Relaxed structures from a DFT study of interstitial Fe in HfO2 (Pca21)

They can include metastable forms and reference structures, such as a clean host or a free molecule. Learned potentials proposed many of the starting structures, and made any amorphous part.

A periodic cell (FeHf32O64, charge +2), relaxed in r2SCAN with forces of up to 0.19 eV/Å left:
97
Lattice="10.4923 0 0 5.2462 -10.0601 0 5.2462 0 -10.1175" pbc="T T T"
Hf 13.308 -6.221 -10.108
O 11.924 -5.189 -8.87
O 9.275 -4.864 -8.88
O 14.549 -4.841 -8.869
O 6.721 -0.175 -8.874
O 11.87 -0.239 -8.881
O 14.543 -9.867 -8.843
O 19.892 -9.863 -8.834
O 17.188 -5.262 -8.85
O 11.218 -7.784 -8.402
O 16.364 -7.844 -8.399
O 5.976 -2.903 -8.359
O 8.579 -2.217 -8.367
O 13.791 -7.182 -8.308
O 11.186 -2.877 -8.313
O 13.821 -2.179 -8.348
O 8.643 -7.333 -8.224
Hf 12.959 -8.875 -7.565
Hf 17.893 -8.899 -7.557
Hf 15.554 -6.175 -7.595
Hf 10.372 -6.053 -7.618
Hf 7.702 -3.873 -7.61
Hf 12.956 -3.845 -7.598
Hf 5.066 -1.3 -7.605
Hf 10.254 -1.218 -7.588
Fe 9.87 -8.651 -7.365
O 11.258 -9.85 -6.53
O 8.784 -9.927 -6.4
O 14.102 -9.992 -6.294
O 6.456 -5.182 -6.326
O 11.722 -5.2 -6.323
O 9.086 -4.86 -6.335
O 14.333 -4.824 -6.327
O 11.467 -0.124 -6.31
O 9.828 -7.281 -5.918
O 7.108 -2.754 -5.886
O 17.579 -7.842 -5.786
O 15.018 -7.225 -5.835
O 12.4 -2.834 -5.821
O 4.537 -2.17 -5.806
O 9.784 -2.239 -5.776
O 12.437 -7.85 -5.732
Hf 8.034 -6.203 -5.08
Hf 13.326 -6.198 -5.053
Hf 5.418 -3.852 -5.064
Hf 15.852 -8.847 -4.974
Hf 10.702 -3.871 -5.035
Hf 13.263 -1.2 -5.039
Hf 8.119 -1.306 -4.931
Hf 10.72 -8.776 -4.843
O 6.729 -0.158 -3.875
O 9.334 -9.917 -3.813
O 6.698 -5.24 -3.808
O 11.942 -5.233 -3.788
O 9.302 -4.867 -3.809
O 14.579 -4.855 -3.791
O 11.956 -0.179 -3.799
O 14.594 -9.935 -3.741
O 8.701 -7.285 -3.389
O 13.909 -7.255 -3.291
O 11.257 -2.872 -3.267
O 6.043 -2.837 -3.315
O 3.384 -2.214 -3.285
O 6.016 -7.885 -3.232
O 8.658 -2.235 -3.202
O 11.303 -7.86 -3.128
Hf 7.757 -8.896 -2.554
Hf 13.03 -8.907 -2.494
Hf 5.106 -6.212 -2.516
Hf 10.345 -6.177 -2.505
Hf 7.719 -3.906 -2.515
Hf 12.995 -3.874 -2.522
Hf 5.108 -1.21 -2.543
Hf 10.401 -1.218 -2.488
O 9.119 -9.887 -1.285
O 11.749 -5.254 -1.259
O 6.481 -5.215 -1.271
O 3.855 -4.879 -1.266
O 9.111 -4.86 -1.275
O 1.276 -0.208 -1.289
O 6.502 -0.216 -1.318
O 14.382 -9.899 -1.236
O 7.198 -7.884 -0.767
O 9.783 -7.22 -0.759
O 1.934 -2.863 -0.752
O 4.56 -2.191 -0.769
O 12.452 -7.941 -0.68
O 4.55 -7.233 -0.74
O 7.178 -2.86 -0.739
O 9.819 -2.189 -0.7
Hf 5.486 -8.916 -0.077
Hf 10.654 -8.918 -0.055
Hf 13.307 -6.244 -0.01
Hf 10.698 -3.883 -0.019
Hf 5.428 -3.846 -0.012
Hf 2.817 -1.176 -0.009
Hf 8.048 -1.201 -0.015

A periodic cell (FeHf32O64, charge +2, atomic moments summing to 1.9 μB), relaxed in r2SCAN with forces of up to 0.17 eV/Å left:
97
Lattice="10.4923 0 0 5.2462 -10.0601 0 5.2462 0 -10.1175" pbc="T T T"
Hf 10.607 -8.879 -10.082
Hf 16.167 -8.854 -10.086
Hf 18.568 -6.158 -10.111
Hf 10.662 -3.827 -10.111
Hf 8.021 -1.282 -10.075
Hf 13.322 -1.199 -10.103
Fe 13.693 -8.622 -9.871
O 14.654 -9.895 -8.867
O 17.167 -5.202 -8.853
O 14.533 -4.864 -8.857
O 19.831 -9.894 -8.816
O 11.915 -5.186 -8.849
O 9.3 -4.83 -8.85
O 12.013 -0.152 -8.83
O 6.743 -0.146 -8.833
O 13.762 -7.327 -8.46
O 11.173 -7.887 -8.275
O 16.501 -7.861 -8.296
O 8.589 -7.205 -8.328
O 5.987 -2.832 -8.335
O 11.219 -2.826 -8.324
O 8.598 -2.188 -8.31
O 13.847 -2.196 -8.304
Hf 10.312 -6.203 -7.57
Hf 15.594 -6.195 -7.591
Hf 7.709 -3.864 -7.572
Hf 12.936 -3.838 -7.555
Hf 5.075 -1.203 -7.554
Hf 10.347 -1.188 -7.55
Hf 18.245 -8.87 -7.522
Hf 12.853 -8.891 -7.4
O 9.061 -9.894 -6.27
O 14.296 -9.909 -6.308
O 6.437 -5.233 -6.338
O 11.694 -5.218 -6.319
O 9.064 -4.853 -6.316
O 14.325 -4.859 -6.34
O 6.408 -0.183 -6.282
O 11.683 -0.179 -6.318
O 14.966 -7.252 -5.882
O 9.753 -7.222 -5.786
O 7.147 -2.863 -5.784
O 12.394 -2.861 -5.776
O 4.519 -2.197 -5.78
O 9.776 -2.192 -5.785
O 7.141 -7.888 -5.747
O 12.349 -7.867 -5.705
Hf 15.88 -8.888 -5.071
Hf 5.408 -3.869 -5.065
Hf 10.613 -8.883 -4.993
Hf 8.037 -6.204 -5.041
Hf 13.282 -6.181 -5.046
Hf 10.646 -3.867 -5.044
Hf 8.031 -1.202 -5.027
Hf 13.273 -1.203 -5.033
O 14.528 -9.873 -3.786
O 6.648 -5.206 -3.802
O 11.893 -5.23 -3.792
O 9.275 -4.851 -3.793
O 14.52 -4.84 -3.807
O 6.653 -0.191 -3.786
O 11.882 -0.201 -3.808
O 9.261 -9.882 -3.73
O 5.947 -7.872 -3.278
O 8.587 -7.21 -3.254
O 13.846 -7.203 -3.279
O 11.199 -2.853 -3.253
O 5.956 -2.837 -3.268
O 11.196 -7.901 -3.208
O 3.335 -2.177 -3.235
O 8.585 -2.166 -3.246
Hf 7.651 -8.892 -2.619
Hf 12.976 -8.895 -2.558
Hf 7.696 -3.837 -2.558
Hf 5.074 -6.192 -2.53
Hf 10.331 -6.21 -2.524
Hf 12.934 -3.869 -2.548
Hf 5.094 -1.2 -2.52
Hf 10.332 -1.166 -2.511
O 6.466 -5.177 -1.278
O 11.71 -5.224 -1.262
O 3.848 -4.816 -1.273
O 9.113 -4.774 -1.29
O 6.478 -0.2 -1.265
O 1.18 -0.125 -1.258
O 14.314 -9.862 -1.242
O 8.974 -9.789 -1.177
O 7.153 -7.765 -0.776
O 12.488 -7.844 -0.763
O 4.576 -7.18 -0.725
O 9.782 -7.192 -0.679
O 1.91 -2.874 -0.749
O 7.171 -2.855 -0.728
O 9.815 -2.158 -0.708
O 4.541 -2.141 -0.725
Hf 8.032 -5.989 -0.045
Hf 10.682 -3.853 0

A periodic cell (FeHf32O64, charge +2, atomic moments summing to 3.9 μB), relaxed in r2SCAN with forces of up to 0.26 eV/Å left:
97
Lattice="10.4923 0 0 5.2462 -10.0601 0 5.2462 0 -10.1175" pbc="T T T"
O 14.532 -9.87 -8.866
O 19.827 -9.868 -8.88
O 17.161 -5.253 -8.867
O 11.909 -5.191 -8.884
O 9.257 -4.815 -8.901
O 14.53 -4.832 -8.884
O 11.851 -0.245 -8.895
O 6.682 -0.149 -8.884
O 16.371 -7.867 -8.38
O 11.272 -7.777 -8.411
O 5.959 -2.889 -8.364
O 13.815 -7.186 -8.327
O 11.181 -2.889 -8.322
O 8.555 -2.176 -8.334
O 13.816 -2.168 -8.344
O 8.617 -7.252 -8.224
Hf 13.018 -8.891 -7.59
Hf 17.895 -8.91 -7.612
Hf 15.55 -6.167 -7.603
Hf 10.351 -5.98 -7.63
Hf 7.682 -3.862 -7.615
Hf 12.957 -3.841 -7.607
Hf 5.079 -1.28 -7.595
Hf 10.281 -1.223 -7.607
Fe 9.978 -8.6 -7.369
O 8.931 -9.9 -6.388
O 9.09 -4.844 -6.354
O 6.317 -0.07 -6.371
O 14.26 -9.914 -6.32
O 6.46 -5.203 -6.344
O 11.716 -5.189 -6.334
O 14.331 -4.833 -6.344
O 11.589 -0.161 -6.345
O 12.449 -7.877 -5.762
O 17.607 -7.873 -5.81
O 9.849 -7.248 -5.836
O 15.033 -7.208 -5.82
O 7.133 -2.817 -5.848
O 12.403 -2.835 -5.818
O 4.534 -2.186 -5.81
O 9.777 -2.196 -5.79
Hf 8.041 -6.217 -5.091
Hf 13.316 -6.201 -5.061
Hf 5.425 -3.865 -5.068
Hf 13.281 -1.196 -5.056
Hf 15.872 -8.873 -5.024
Hf 10.684 -3.843 -5.046
Hf 8.055 -1.216 -5.039
Hf 10.769 -8.843 -4.858
O 9.329 -9.912 -3.815
O 14.561 -9.902 -3.784
O 6.689 -5.239 -3.825
O 11.925 -5.229 -3.808
O 9.293 -4.856 -3.828
O 14.561 -4.855 -3.808
O 6.724 -0.174 -3.794
O 11.937 -0.187 -3.828
O 8.648 -7.253 -3.349
O 13.87 -7.225 -3.274
O 5.992 -2.861 -3.289
O 11.234 -2.874 -3.269
O 3.358 -2.2 -3.281
O 8.609 -2.205 -3.279
O 5.984 -7.9 -3.248
O 11.276 -7.873 -3.155
Hf 7.739 -8.899 -2.575
Hf 7.718 -3.882 -2.553
Hf 13.021 -8.892 -2.492
Hf 5.101 -6.212 -2.536
Hf 10.328 -6.175 -2.534
Hf 12.979 -3.877 -2.537
Hf 5.099 -1.209 -2.534
Hf 10.352 -1.211 -2.549
O 9.099 -9.884 -1.292
O 14.379 -9.896 -1.27
O 11.735 -5.252 -1.278
O 6.479 -5.223 -1.289
O 3.853 -4.87 -1.284
O 9.1 -4.857 -1.295
O 1.254 -0.227 -1.317
O 6.487 -0.205 -1.296
O 7.184 -7.896 -0.783
O 9.779 -7.213 -0.765
O 7.17 -2.858 -0.754
O 12.442 -7.935 -0.672
O 4.545 -7.227 -0.736
O 1.93 -2.876 -0.744
O 4.545 -2.178 -0.748
O 9.794 -2.195 -0.748
Hf 5.476 -8.928 -0.128
Hf 10.636 -8.916 -0.072
Hf 8.05 -6.219 -0.016
Hf 13.296 -6.228 -0.015
Hf 10.681 -3.881 -0.041
Hf 5.434 -3.848 -0.046
Hf 2.794 -1.182 -0.019
Hf 8.052 -1.194 -0.025

A periodic cell (FeHf32O64, charge +4, atomic moments summing to 1.9 μB), relaxed in r2SCAN with forces of up to 0.39 eV/Å left:
97
Lattice="10.4923 0 0 5.2462 -10.0601 0 5.2462 0 -10.1175" pbc="T T T"
Hf 10.655 -8.855 -10.062
Hf 8.038 -1.362 -10.098
Hf 13.4 -1.219 -10.096
Hf 16.39 -8.843 -10.049
Fe 13.79 -8.667 -9.916
O 12.501 -9.728 -9.083
O 14.924 -9.899 -9.011
O 14.538 -4.909 -8.861
O 20.128 -10.046 -8.819
O 11.909 -5.172 -8.847
O 17.18 -5.155 -8.845
O 9.3 -4.793 -8.846
O 12.274 -0.034 -8.825
O 13.797 -7.404 -8.591
O 6.06 -2.705 -8.454
O 8.632 -7.233 -8.404
O 11.238 -2.79 -8.362
O 16.569 -7.796 -8.289
O 13.871 -2.265 -8.306
O 8.599 -2.143 -8.321
O 11.218 -7.824 -8.219
Hf 10.281 -6.187 -7.574
Hf 15.621 -6.169 -7.593
Hf 7.718 -3.839 -7.582
Hf 10.352 -1.192 -7.551
Hf 12.91 -3.851 -7.545
Hf 18.289 -8.78 -7.418
Hf 5.026 -1.325 -7.42
Hf 12.902 -8.67 -7.201
O 14.267 -9.946 -6.367
O 6.398 -0.104 -6.418
O 6.421 -5.227 -6.327
O 11.669 -5.23 -6.309
O 9.03 -4.853 -6.306
O 14.328 -4.865 -6.33
O 11.64 -0.15 -6.328
O 9.008 -9.952 -6.237
O 14.732 -7.38 -6.084
O 9.626 -7.298 -5.862
O 7.043 -2.809 -5.868
O 12.344 -2.864 -5.799
O 9.727 -2.217 -5.829
O 17.517 -7.835 -5.733
O 4.447 -2.231 -5.691
O 12.231 -7.817 -5.556
Hf 15.818 -8.897 -5.095
Hf 8.002 -1.214 -5.072
Hf 10.533 -8.911 -4.99
Hf 8.012 -6.189 -5.019
Hf 13.253 -6.132 -5.008
Hf 5.396 -3.892 -5.029
Hf 10.607 -3.862 -5.041
Hf 13.196 -1.229 -4.992
O 6.593 -0.221 -3.854
O 14.47 -9.875 -3.826
O 6.628 -5.196 -3.792
O 11.846 -5.247 -3.777
O 9.26 -4.873 -3.789
O 14.481 -4.839 -3.803
O 11.809 -0.193 -3.83
O 9.2 -9.89 -3.712
O 5.912 -7.866 -3.293
O 8.568 -7.225 -3.258
O 13.851 -7.211 -3.317
O 5.944 -2.852 -3.255
O 11.192 -2.842 -3.289
O 8.564 -2.184 -3.313
O 11.14 -7.95 -3.175
O 3.303 -2.17 -3.2
Hf 7.595 -8.905 -2.651
Hf 12.962 -8.913 -2.605
Hf 5.056 -6.195 -2.521
Hf 10.326 -6.233 -2.542
Hf 12.905 -3.868 -2.549
Hf 7.702 -3.826 -2.545
Hf 5.095 -1.202 -2.538
Hf 10.299 -1.157 -2.53
O 11.679 -5.257 -1.251
O 6.467 -5.185 -1.277
O 9.111 -4.85 -1.293
O 3.846 -4.803 -1.282
O 6.494 -0.209 -1.284
O 1.137 -0.145 -1.267
O 14.309 -9.853 -1.249
O 8.891 -9.789 -1.193
O 7.227 -7.795 -0.763
O 12.561 -7.787 -0.849
O 12.389 -2.914 -0.774
O 9.793 -2.221 -0.796
O 4.632 -7.151 -0.715
O 7.183 -2.858 -0.73
O 4.529 -2.13 -0.741
O 9.759 -7.356 -0.611
Hf 13.344 -6.125 -0.004
Hf 7.988 -5.968 -0.048
Hf 10.674 -3.862 -0.018
Hf 5.428 -3.812 -0.008

A periodic cell (FeHf32O64, charge +4, atomic moments summing to 3.8 μB), relaxed in r2SCAN with forces of up to 0.57 eV/Å left:
97
Lattice="10.4923 0 0 5.2462 -10.0601 0 5.2462 0 -10.1175" pbc="T T T"
Hf 16.39 -8.798 -10.093
Hf 18.6 -6.112 -10.101
Hf 7.986 -1.383 -10.079
Hf 13.357 -1.224 -10.096
Hf 10.606 -8.876 -10.042
Fe 13.727 -8.704 -9.872
O 12.311 -9.88 -8.99
O 14.823 -9.794 -8.952
O 19.969 -9.966 -8.772
O 11.917 -5.171 -8.844
O 17.183 -5.143 -8.842
O 14.543 -4.898 -8.848
O 9.303 -4.79 -8.838
O 12.135 -0.089 -8.826
O 13.777 -7.382 -8.554
O 8.62 -7.218 -8.369
O 6.064 -2.693 -8.45
O 16.572 -7.801 -8.306
O 11.236 -2.801 -8.346
O 13.863 -2.248 -8.308
O 8.607 -2.131 -8.309
O 11.198 -7.837 -8.214
Hf 10.286 -6.189 -7.557
Hf 15.625 -6.18 -7.585
Hf 7.722 -3.834 -7.566
Hf 18.281 -8.829 -7.462
Hf 12.92 -3.85 -7.535
Hf 10.361 -1.191 -7.547
Hf 5.023 -1.285 -7.447
Hf 12.863 -8.731 -7.217
O 6.384 -0.125 -6.362
O 14.272 -9.94 -6.349
O 6.43 -5.227 -6.328
O 11.682 -5.23 -6.308
O 9.038 -4.852 -6.3
O 14.333 -4.866 -6.328
O 11.653 -0.162 -6.32
O 9.015 -9.933 -6.217
O 14.807 -7.348 -6.026
O 9.678 -7.267 -5.812
O 12.359 -2.868 -5.785
O 7.074 -2.826 -5.84
O 9.75 -2.214 -5.823
O 17.56 -7.859 -5.742
O 4.468 -2.23 -5.734
O 12.265 -7.839 -5.564
Hf 15.842 -8.893 -5.088
Hf 8.014 -1.217 -5.056
Hf 10.544 -8.906 -4.963
Hf 8.022 -6.204 -5.018
Hf 13.269 -6.145 -5.013
Hf 5.399 -3.891 -5.036
Hf 10.617 -3.872 -5.036
Hf 13.218 -1.232 -4.993
O 14.493 -9.88 -3.811
O 11.858 -5.253 -3.779
O 6.632 -5.206 -3.795
O 9.263 -4.876 -3.782
O 14.494 -4.847 -3.802
O 6.614 -0.223 -3.829
O 11.83 -0.207 -3.821
O 9.218 -9.899 -3.691
O 5.93 -7.873 -3.284
O 13.861 -7.214 -3.303
O 5.947 -2.858 -3.254
O 11.196 -2.853 -3.276
O 8.573 -2.188 -3.296
O 11.161 -7.95 -3.157
O 8.568 -7.23 -3.231
O 3.319 -2.186 -3.208
Hf 7.605 -8.921 -2.644
Hf 12.983 -8.919 -2.606
Hf 12.915 -3.888 -2.558
Hf 7.703 -3.842 -2.553
Hf 5.067 -6.198 -2.518
Hf 10.331 -6.237 -2.52
Hf 5.096 -1.218 -2.517
Hf 10.305 -1.172 -2.52
O 6.485 -5.2 -1.272
O 3.862 -4.8 -1.273
O 9.12 -4.816 -1.283
O 6.49 -0.199 -1.278
O 1.135 -0.134 -1.268
O 14.302 -9.86 -1.232
O 8.905 -9.8 -1.173
O 11.703 -5.253 -1.249
O 12.586 -7.793 -0.826
O 12.377 -2.918 -0.789
O 9.793 -2.198 -0.756
O 7.213 -7.82 -0.717
O 4.64 -7.154 -0.704
O 7.168 -2.856 -0.74
O 4.521 -2.123 -0.708
O 9.8 -7.279 -0.632
Hf 8.017 -5.962 -0.034
Hf 10.672 -3.868 -0.012
Hf 5.431 -3.818 -0.002

A periodic cell (FeHf32O64), relaxed in r2SCAN with forces of up to 0.23 eV/Å left:
97
Lattice="10.4923 0 0 5.2462 -10.0601 0 5.2462 0 -10.1175" pbc="T T T"
Hf 10.757 -8.89 -10.059
Hf 16.105 -8.87 -10.077
Hf 18.57 -6.184 -10.108
Hf 10.644 -3.807 -10.106
Hf 15.934 -3.841 -10.107
Hf 7.999 -1.124 -10.062
Fe 13.736 -8.541 -9.932
O 14.589 -9.891 -8.852
O 17.155 -5.234 -8.855
O 14.517 -4.84 -8.854
O 19.773 -9.858 -8.841
O 11.89 -5.2 -8.843
O 9.286 -4.828 -8.848
O 11.961 -0.191 -8.828
O 6.532 -0.386 -8.75
O 13.798 -7.265 -8.416
O 11.167 -7.903 -8.268
O 16.491 -7.879 -8.285
O 8.577 -7.188 -8.296
O 5.921 -2.932 -8.254
O 11.197 -2.849 -8.295
O 8.575 -2.183 -8.285
O 13.817 -2.185 -8.305
Hf 12.863 -8.963 -7.583
Hf 18.237 -8.889 -7.554
Hf 10.312 -6.198 -7.571
Hf 15.571 -6.199 -7.598
Hf 7.691 -3.861 -7.574
Hf 12.934 -3.85 -7.564
Hf 5.041 -1.211 -7.559
Hf 10.325 -1.184 -7.56
O 9.073 -9.898 -6.297
O 14.308 -9.895 -6.327
O 6.445 -5.244 -6.323
O 11.693 -5.216 -6.315
O 9.072 -4.851 -6.319
O 14.316 -4.863 -6.331
O 6.429 -0.204 -6.275
O 11.697 -0.191 -6.324
O 7.171 -7.903 -5.754
O 12.392 -7.879 -5.773
O 9.774 -7.213 -5.783
O 15.011 -7.222 -5.84
O 7.166 -2.878 -5.754
O 12.405 -2.861 -5.771
O 9.788 -2.179 -5.766
O 4.523 -2.205 -5.743
Hf 15.891 -8.889 -5.089
Hf 10.669 -8.879 -5.029
Hf 8.042 -6.207 -5.048
Hf 13.284 -6.213 -5.049
Hf 5.417 -3.877 -5.048
Hf 10.659 -3.862 -5.042
Hf 8.031 -1.181 -5.047
Hf 13.287 -1.193 -5.036
O 9.285 -9.878 -3.777
O 14.535 -9.87 -3.803
O 6.67 -5.208 -3.784
O 11.916 -5.213 -3.789
O 9.285 -4.842 -3.794
O 14.542 -4.849 -3.787
O 6.668 -0.181 -3.781
O 11.89 -0.197 -3.812
O 5.946 -7.873 -3.309
O 8.604 -7.207 -3.268
O 13.848 -7.204 -3.262
O 11.22 -7.882 -3.24
O 11.197 -2.853 -3.245
O 5.948 -2.83 -3.246
O 3.326 -2.166 -3.227
O 8.579 -2.155 -3.237
Hf 7.67 -8.882 -2.609
Hf 12.984 -8.896 -2.541
Hf 5.09 -6.21 -2.504
Hf 10.335 -6.203 -2.525
Hf 7.694 -3.826 -2.533
Hf 12.937 -3.849 -2.51
Hf 5.076 -1.172 -2.507
Hf 10.329 -1.159 -2.519
O 14.351 -9.865 -1.268
O 11.714 -5.211 -1.26
O 6.441 -5.141 -1.269
O 3.838 -4.824 -1.26
O 9.101 -4.784 -1.285
O 1.215 -0.155 -1.282
O 6.501 -0.203 -1.267
O 9.035 -9.793 -1.247
O 7.119 -7.713 -0.893
O 12.475 -7.855 -0.757
O 4.572 -7.195 -0.698
O 9.817 -7.169 -0.71
O 1.903 -2.837 -0.715
O 7.166 -2.84 -0.705
O 9.804 -2.157 -0.704
O 4.526 -2.128 -0.713
Hf 8.022 -6.042 -0.022
Hf 8.076 -1.161 0.001

A periodic cell (FeHf32O64, atomic moments summing to 2 μB), relaxed in r2SCAN with forces of up to 0.14 eV/Å left:
97
Lattice="10.4923 0 0 5.2462 -10.0601 0 5.2462 0 -10.1175" pbc="T T T"
Hf 10.746 -8.89 -10.053
Hf 16.076 -8.891 -10.098
Hf 18.562 -6.191 -10.107
Hf 10.642 -3.81 -10.104
Hf 15.944 -3.836 -10.107
Hf 13.324 -1.16 -10.116
Hf 8.02 -1.145 -10.07
Fe 13.617 -8.51 -9.94
O 17.149 -5.235 -8.854
O 14.515 -4.817 -8.86
O 14.559 -9.911 -8.848
O 19.765 -9.86 -8.844
O 11.891 -5.197 -8.841
O 9.283 -4.835 -8.849
O 6.542 -0.391 -8.752
O 11.939 -0.194 -8.842
O 11.161 -7.907 -8.255
O 16.471 -7.891 -8.298
O 8.568 -7.188 -8.291
O 13.805 -7.206 -8.335
O 5.921 -2.931 -8.252
O 11.196 -2.854 -8.291
O 8.577 -2.199 -8.29
O 13.813 -2.179 -8.298
Hf 12.867 -8.952 -7.552
Hf 18.224 -8.892 -7.569
Hf 10.31 -6.199 -7.571
Hf 15.56 -6.209 -7.599
Hf 7.688 -3.869 -7.574
Hf 12.934 -3.848 -7.559
Hf 5.044 -1.206 -7.564
Hf 10.32 -1.191 -7.56
O 9.074 -9.895 -6.308
O 14.311 -9.897 -6.321
O 6.447 -5.244 -6.318
O 11.695 -5.217 -6.314
O 9.074 -4.85 -6.319
O 14.321 -4.853 -6.325
O 6.429 -0.202 -6.274
O 11.7 -0.195 -6.332
O 7.174 -7.906 -5.763
O 12.394 -7.879 -5.753
O 9.779 -7.209 -5.779
O 15.023 -7.216 -5.817
O 7.169 -2.877 -5.754
O 12.406 -2.863 -5.768
O 9.787 -2.182 -5.763
O 4.528 -2.201 -5.745
Hf 15.896 -8.892 -5.092
Hf 8.04 -6.207 -5.055
Hf 10.667 -8.875 -5.031
Hf 13.294 -6.211 -5.048
Hf 5.419 -3.879 -5.047
Hf 10.661 -3.864 -5.04
Hf 8.034 -1.182 -5.042
Hf 13.291 -1.192 -5.046
O 9.279 -9.876 -3.795
O 14.539 -9.871 -3.8
O 6.674 -5.214 -3.783
O 11.92 -5.214 -3.789
O 14.549 -4.855 -3.781
O 9.286 -4.843 -3.796
O 6.668 -0.181 -3.78
O 11.894 -0.2 -3.816
O 5.953 -7.879 -3.319
O 8.607 -7.208 -3.273
O 13.849 -7.205 -3.253
O 11.217 -7.885 -3.232
O 11.201 -2.856 -3.24
O 5.956 -2.839 -3.248
O 3.332 -2.168 -3.233
O 8.586 -2.153 -3.233
Hf 7.68 -8.884 -2.628
Hf 12.986 -8.896 -2.536
Hf 5.097 -6.223 -2.495
Hf 10.338 -6.2 -2.527
Hf 12.947 -3.853 -2.512
Hf 7.691 -3.822 -2.54
Hf 5.081 -1.163 -2.517
Hf 10.34 -1.157 -2.516
O 14.361 -9.866 -1.271
O 9.111 -9.819 -1.281
O 11.716 -5.215 -1.262
O 6.448 -5.136 -1.267
O 3.841 -4.829 -1.258
O 9.112 -4.766 -1.291
O 1.247 -0.158 -1.281
O 6.515 -0.212 -1.271
O 7.066 -7.689 -0.921
O 12.451 -7.866 -0.748
O 4.549 -7.197 -0.694
O 9.793 -7.16 -0.71
O 1.913 -2.847 -0.714
O 7.176 -2.845 -0.7
O 4.537 -2.139 -0.718
O 9.815 -2.148 -0.697
Hf 8.037 -5.99 -0.022

A periodic cell (FeHf32O64, charge -2), relaxed in r2SCAN with forces of up to 0.26 eV/Å left:
97
Lattice="10.4923 0 0 5.2462 -10.0601 0 5.2462 0 -10.1175" pbc="T T T"
Hf 10.878 -8.902 -10.054
Hf 16.026 -8.898 -10.102
Hf 18.549 -6.219 -10.102
Hf 10.634 -3.837 -10.098
Hf 7.97 -1.143 -10.113
Hf 13.258 -6.231 -9.944
O 19.753 -9.864 -8.88
O 14.485 -9.829 -8.934
O 11.9 -0.215 -8.855
O 11.84 -5.219 -8.801
O 17.141 -5.241 -8.84
O 9.254 -4.827 -8.832
O 14.514 -4.812 -8.822
O 6.517 -0.402 -8.773
O 16.425 -7.901 -8.292
O 8.541 -7.179 -8.266
O 5.916 -2.93 -8.272
O 11.191 -2.858 -8.27
O 8.57 -2.174 -8.294
O 13.805 -2.179 -8.288
O 11.117 -7.901 -8.206
O 13.772 -6.986 -7.955
Hf 12.905 -8.839 -7.679
Hf 18.217 -8.908 -7.6
Hf 10.291 -6.182 -7.552
Hf 7.675 -3.854 -7.58
Hf 12.938 -3.87 -7.559
Hf 5.048 -1.193 -7.579
Hf 10.297 -1.169 -7.605
Hf 15.579 -6.178 -7.529
O 14.331 -9.869 -6.391
O 11.717 -0.212 -6.365
O 9.08 -9.883 -6.344
O 6.47 -5.216 -6.28
O 11.697 -5.217 -6.295
O 9.07 -4.839 -6.304
O 14.35 -4.79 -6.263
O 6.454 -0.178 -6.315
O 7.183 -7.912 -5.799
O 9.79 -7.198 -5.759
O 7.16 -2.855 -5.776
O 12.41 -2.874 -5.762
O 9.797 -2.166 -5.785
O 12.416 -7.891 -5.707
O 15.086 -7.174 -5.711
O 4.556 -2.18 -5.739
Hf 10.684 -8.885 -5.058
Hf 15.907 -8.91 -5.112
Hf 8.028 -1.157 -5.096
Hf 13.299 -1.193 -5.068
Hf 8.043 -6.224 -5.04
Hf 13.319 -6.222 -5.041
Hf 5.422 -3.868 -5.003
Hf 10.662 -3.861 -5.035
O 9.292 -9.918 -3.852
O 11.87 -0.248 -3.853
O 14.514 -9.887 -3.85
O 6.703 -5.239 -3.752
O 11.928 -5.235 -3.781
O 9.301 -4.87 -3.781
O 6.662 -0.21 -3.8
O 14.577 -4.891 -3.741
O 5.921 -7.918 -3.364
O 8.607 -7.252 -3.297
O 3.327 -2.217 -3.269
O 8.554 -2.203 -3.28
O 11.192 -7.924 -3.213
O 13.828 -7.219 -3.215
O 5.957 -2.879 -3.221
O 11.185 -2.892 -3.243
Hf 7.66 -8.921 -2.596
Hf 10.29 -1.191 -2.564
Hf 12.966 -8.915 -2.541
Hf 5.12 -6.275 -2.455
Hf 10.3 -6.231 -2.513
Hf 7.7 -3.875 -2.47
Hf 12.944 -3.882 -2.502
Hf 5.07 -1.192 -2.536
O 9.104 -9.958 -1.372
O 14.324 -9.917 -1.319
O 11.687 -5.268 -1.25
O 1.169 -0.253 -1.345
O 6.493 -0.229 -1.277
O 6.395 -5.13 -1.242
O 3.803 -4.866 -1.238
O 9.077 -4.884 -1.248
O 6.997 -7.648 -1.072
O 12.442 -7.895 -0.732
O 4.536 -7.223 -0.66
O 9.76 -7.246 -0.702
O 7.161 -2.851 -0.677
O 12.364 -2.887 -0.731
O 4.511 -2.195 -0.726
O 9.762 -2.215 -0.738
Fe 8.303 -8.628 -0.115
Hf 10.654 -3.886 0
Hf 8.073 -1.163 -0.013
